Simulation summary

PbZnS2 (R3m), As substituting for S (3-fold site), 1 in 14
functional: r²SCAN+rVV10
lattice parameter a: 3.903 Å
lattice parameter c: 21.75 Å
mean dopant-site bond length (CN = 3): 2.452 Å
ΔV_atom/V_atom: 0.843 %

TiVS4 (P2/m), two-dimensional crystal, 2L
functional: LDA
remark: doubtful
workfunction: 5.85 eV

GaAl2BN4 (Fmm2), neutral B-on-Ga antisite defect (B(Ga)), 32-atom supercell, referenced to the pure elements
functional: PBEsol
remark: doubtful: it includes the strain energy of another functional's geometry
ΔE_f: -0.54 eV

zirconium titanate (ZrTiO4) (P2_1)
functional: PBE
volume per atom: 11.0 Å^3/atom

CdInAlO4 (R3m)
functional: MACE-MPA-0 (machine-learned potential)
remark: without LO-TO splitting
top zone-centre optical mode: 635 cm^-1

Ge2PBr, neutral P-on-Br antisite defect (P(Br)) in a sheet, in-plane strain ε_xx = ε_yy = +2%, 32 atoms per cell
functional: HSE06@PBE
remark: doubtful
E_vac − E_CBM: 4.59 eV

D019 Fe3Ga, (0001) facet, film thickness 4.1 Å
functional: PBEsol
net magnetization: 1.80 μ_B/atom

MoAlB MAB phase, (001) facet, film thickness 7.7 Å
functional: LDA
density of states N(E) averaged over approximately E_F ± 0.2 eV: 0.506 states/eV per atom

B2 MgAu (Pm-3m), (110) surface, 20.8 Å film
functional: PBEsol
nearest-neighbor distance averaged over all atoms: 2.808 Å
distance between the top and bottom atomic planes of the slab: 18.59 Å
minimum distance between any two atoms: 2.760 Å

zinc-blende TiC (F-43m)
functional: PBEsol
lattice parameter a: 4.687 Å
D_calc: 3.863 g/cm³
nearest-neighbor distance averaged over all atoms: 2.029 Å
average distance d_avg from Ti to the 4 nearest atoms: 2.029 Å
observed: TiC (cubic, Fm-3m): density 4.93 g/cm³ (293 K)

1T-titanium diselenide (P-3m1), two-dimensional crystal, 1 monolayer
functional: r²SCAN+D3(BJ)
remark: doubtful
workfunction: 5.40 eV

Rh3Al (P63/mmc), Ga substituting for Al, 1 in 6
functional: r²SCAN
substitution energy E_sub: 0.75 eV

InGaSe2 (R3m), two-dimensional crystal, 1 monolayer
functional: PET-MAD-S 1.6+D3(BJ) (machine-learned potential)
cleaving energy: 0.30 J/m2

β-tin(II) telluride, (001) facet, film thickness 9.4 Å
functional: PBE
E_vac − E_CBM: 3.81 eV
observed: SnTe (cubic, Fm-3m): electron affinity 4.5 eV (298 K)

ZB gallium(III) arsenide
functional: LDA
volume per atom: 22.1 Å^3/atom
observed: volume 22.59 Å³/atom (diffraction)

MnNbAs2 (P-3m1), (10-10) surface, 6.2 Å film
functional: PBE
density of states N(E) averaged over approximately E_F ± 0.2 eV: 0.582 states/eV per atom
spin polarisation of the electronic states near the Fermi level: -20.81 %
highest spin magnetic moment among all atomic sites: 3.241 μ_B